Calculated properties

PBEsol predicts that manganese thiogallate (I-4) (ferromagnetic (001) sheets with alternating magnetization) has a lattice constant a of 5.362 Å, a lattice constant c of 10.31 Å, a density of 3.615 g/cm³ and a mean distance to the nearest neighbour of 2.314 Å. When MnGa2S4 (I-4) is measured, a = 5.46 Å (single crystal, X-ray diffraction). When MnGa2S4 (α, C2/c) is measured, the density is 3.6 g/cm³ (X-ray density). HSEsol gives β-molybdenum disilicide (P6222) (uniaxial strain ε = +0.8% along [1-100]) a calculated smallest direct gap of 1.067 eV. PET-OMAD-S (machine-learned potential) gives Ga3PSb2 (P3m1) (uniaxial strain ε = +3% along [11-20]) an energy relative to the unstrained cell of 5.072 meV/atom and a uniaxial stress, positive in tension of 2.111 GPa. PBE+U predicts that Cs2Cr4O7 (Cm) has a formation energy of -1.94 eV per atom. GFN1-xTB (tight binding) predicts that GeSi2N4 (Pm) (under biaxial strain of +1.2% in the (100) plane) has a volume of 12.0 Å³ per atom. r2SCAN gives silver tetrathiophosphate (Pmn21) (under biaxial strain of +2.4% in the (001) plane) a longest distance from P to its first shell of neighbours of 2.075 Å and a strain normal to the (001) plane of -2.637 %. PBE predicts that Sr2Mn3In4Pb (P-4m2) has a formation energy of 0.04 eV per atom. HSE06@PBE gives a 2D sheet of bismuth trichloride (biaxial in-plane strain ε = +1.2%) an electron affinity of 4.07 eV. r2SCAN predicts that InCuO (C2/c) has a lattice constant a of 6.915 Å, a lattice constant b of 6.446 Å, a lattice constant c of 10.07 Å, a density of 5.941 g/cm³, a mean distance to the nearest neighbour of 2.002 Å and a β of the conventional cell of 104.5 °. HSE06 gives a 2D sheet of Zr2SnPtS8 (fixed Zr2SnPtSe8 cell) an electron affinity of 5.37 eV. optB88-vdW predicts that GeC5 (P3m1) has a volume of 7.9 Å³ per atom. PBEsol predicts that Al2AsP (R3m) has a density of 3.072 g/cm³, a mean distance to the nearest neighbour of 2.391 Å, a lattice constant a of 3.938 Å, a lattice constant c of 19.30 Å and a mean distance from the P site to its 4 nearest neighbours of 2.388 Å.